| crystal | symmetry | system | functional | remark | result | measured |
|---|---|---|---|---|---|---|
| Sr$_3$PdAs$_4$ | Immm, #71 | - | BEEF-vdW | - | density of electronic states g(E) within roughly 0.2 eV on either side of the Fermi level 0.319 states/eV per atom | - |
| MgSc$_2$Pd$_3$ | P4/mmm, #123 | under an applied pressure of 2.5 GPa | HSE06 hybrid DFT | doubtful | density of electronic states g(E) within roughly 0.2 eV on either side of the Fermi level 0.435 states/eV per atom | - |
| MgSbS$_2$Br | C2/m, #12 | - | GGA-PBEsol | - | lowest optical phonon frequency at Γ (imaginary shown as negative) 45.77 cm⁻¹; average high-frequency dielectric constant 7.544; long-wavelength refractive index n$_∞$ averaged over polarisation directions 2.747 | - |
| RbYSTe | R3m, #160 | - | HSE06 hybrid DFT | - | atomic volume 32.0 Å3/atom | - |
| BaSr$_3$SSe$_3$ | Pmmm, #47 | - | HSE06 hybrid DFT | doubtful: it includes the strain energy of another functional's geometry | mixing energy relative to Ba$_4$SSe$_3$ and Sr$_4$SSe$_3$ in the Pmmm structure 15.50 meV atom⁻¹ | - |
| BaLaF$_5$ | C2/c, #15 | - | PET-MAD-S 1.6 (machine-learned potential) | - | atomic volume 16.5 Å3/atom | - |
| TaCo3 | I4/mmm | - | BEEF-vdW | - | atomic volume 12.4 Å3/atom | TaCo3 (Pm-3m): volume = 12.36 Å³/atom (diffraction) |
| SrZn$_3$Al | I4mm, #107 | - | r2SCAN meta-GGA | - | formation energy -0.25 eV per atom | - |
| BaHgS2 | R-3m | - | rMS-RPBEl | - | m$_h$* (harmonic average over directions) 0.931 mₑ | - |
| TiSnS$_2$Te$_2$ | C2, #5 | - | GGA-PBEsol | doubtful | m$_h$* (harmonic average over directions) 0.824 mₑ | - |
| SrZn$_2$Bi$_2$ | P-3m1, #164 | - | HSE12s | - | Debye temperature from elastic wave velocities 160.9 K | - |
| ordered Hf$_{0.5}$Ti$_{0.5}$Se$_2$ | Pmn2$_1$, #31 | - | GGA-PBEsol | - | Debye temperature from elastic wave velocities 250.8 K | - |